First-principles data

## Mg2N4SrW [Pmn21]
r²SCAN results
hole mass (along a): 1.0 m_e
hole mass (along b): 3.5 m_e
hole mass (along c): 3.7 m_e

## SmYS2I2 [Pmm2]
r2SCAN+rVV10 results
hole mass (along c): 0.74 m_e
hole mass (along a): 1.2 m_e
hole mass (along b): 1.8 m_e

## H2HfPo [R3m]
r²SCAN results
hole mass (in the ab plane): 0.20 m_e
hole mass (along c): 0.65 m_e

## Mn2O9Sr3Ta [P-3m1]
r2SCAN+U results
hole mass (in the ab plane): 0.49 m_e
hole mass (along c): 0.40 m_e

## NH4(HCl)4Cl [I41/a]
r2SCAN+rVV10 results
hole mass (in the ab plane): 4.9 m_e
hole mass (along c): 31 m_e

## ScAlCO [P63mc]
r²SCAN results
hole mass (in the ab plane): 0.66 m_e
hole mass (along c): 3.9 m_e

## N4NdPm2Pr [P2/m]
r²SCAN results
hole mass (along b): 0.47 m_e
hole mass (along [101]): 0.47 m_e
hole mass (along [10−1]): 0.49 m_e

## Al2O9P2Tl2 [P-1]
r²SCAN results
hole mass (at 16° from b): 1.8 m_e
hole mass (at 27° from the normal to the bc plane): 6.5 m_e
hole mass (at 2° from the normal to the ab plane): 34 m_e

## Br6InNa2Sc [R3]
r2SCAN+rVV10 results
hole mass (in the ab plane): 2.6 m_e
hole mass (along c): 5.1 m_e

## Cl4MnNa2 [Pbam]
r2SCAN+U results
hole mass (along a): 8.4 m_e
hole mass (along c): 12 m_e
hole mass (along b): 28 m_e

## ClF4Fr5 [C2/m]
r2SCAN+rVV10 results
hole mass (along b): 7.7 m_e
hole mass (at 7° from [10−1]): 14 m_e
hole mass (at 11° from [101]): 23 m_e

## C8H6N3NaO2 [C2/c]
r2SCAN+rVV10 results
hole mass (along b): 6.5 m_e
hole mass (at 4° from a): 8.6 m_e

## Mn2PaSe6Tl3 [C2/m]
r2SCAN+rVV10 results
hole mass (along [101]): 0.88 m_e
hole mass (along b): 1.5 m_e
hole mass (at 9° from [10−1]): 4.9 m_e

## AsCrO5Sr [C2/c]
r2SCAN+U results
hole mass (along c): 1.2 m_e
hole mass (normal to the bc plane): 22 m_e

## Ca2O6RhSn [P21/c]
r²SCAN results
hole mass (at 2° from c): 2.6 m_e
hole mass (along b): 2.7 m_e
hole mass (at 2° from the normal to the bc plane): 18 m_e

## Cl8MoRbTl2 [P2/m]
r2SCAN+U+rVV10 results
hole mass (along c): 0.79 m_e
hole mass (along b): 2.6 m_e

## Cd2DyO6Sb [R3]
r²SCAN results
hole mass (in the ab plane): 3.8 m_e
hole mass (along c): 4.4 m_e

## CoO6Si2Zn [Pbca]
r2SCAN+U results
hole mass (along c): 16 m_e
hole mass (along a): 23 m_e

## Zn4In2O7 [P63/mmc]
r²SCAN results
hole mass (in the ab plane): 2.5 m_e

## Bi2Se3 [C2/m]
r2SCAN+rVV10 results
hole mass (at 15° from the normal to the ab plane): 0.61 m_e
hole mass (at 15° from a): 0.74 m_e
hole mass (along b): 0.83 m_e
experiment: Bi2Se3 (R-3m): hole mass 0.24 m_e (in the basal plane, magneto-transport)

## CuHfInSTe2 [Cmcm]
r²SCAN results
hole mass (along a): 0.10 m_e
hole mass (along b): 1.5 m_e
hole mass (along c): 1.8 m_e

## B6BrCs3H12S4 [P63mc]
r²SCAN results
hole mass (in the ab plane): 17 m_e
hole mass (along c): 9.5 m_e

## AgBi6O4(AsO4)4 [P-1]
r²SCAN results
hole mass (at 11° from a): 9.2 m_e
hole mass (at 20° from [110]): 13 m_e
hole mass (at 4° from the normal to the ab plane): 33 m_e

## FeK3O4 [Pnma]
r2SCAN+U results
hole mass (along b): 1.2 m_e
hole mass (along c): 6.0 m_e
hole mass (along a): 20 m_e